[DFT-r2SCAN] C27PSi26 in F-43m: average volume per atom = 10.3 Å^3/atom
[DFT-HSE06] ordered Hf0.5Ti0.5Ta0.5Nb1.5O4N2 in P2_1: average volume per atom = 10.6 Å^3/atom
[DFT-r2SCAN] Hf2Mn3Ir in R-3m: average volume per atom = 15.9 Å^3/atom
[DFT-r2SCAN] CrGeN4Ta in P4_122: average volume per atom = 10.7 Å^3/atom
[DFT-r2SCAN] Li5Ag4Sb3 in P3m1: average volume per atom = 18.5 Å^3/atom
[DFT-r2SCAN] Fe3Ga2Mn4 in P-1: average volume per atom = 13.4 Å^3/atom
[DFT-r2SCAN] monazite-type CaO4S in P2_1/c: average volume per atom = 12.8 Å^3/atom; vs experimental value: CaO4S (Cmcm): volume 12.76 Å³/atom (diffraction)
[r2SCANh] ordered Ba0.5Sr0.5ZrSe0.5S2.5 in Pmc2_1: average volume per atom = 25.0 Å^3/atom
[DFT-HSE06] SiAs2O7 in P63/m: average volume per atom = 12.9 Å^3/atom
[DFT-r2SCAN] LiO8Sb3 in P2_1/c: average volume per atom = 11.1 Å^3/atom
[r2SCAN+rVV10] In4SnTe4 in I-4: average volume per atom = 35.9 Å^3/atom
[DFT-r2SCAN] AsMg4Si in Cmmm: average volume per atom = 24.4 Å^3/atom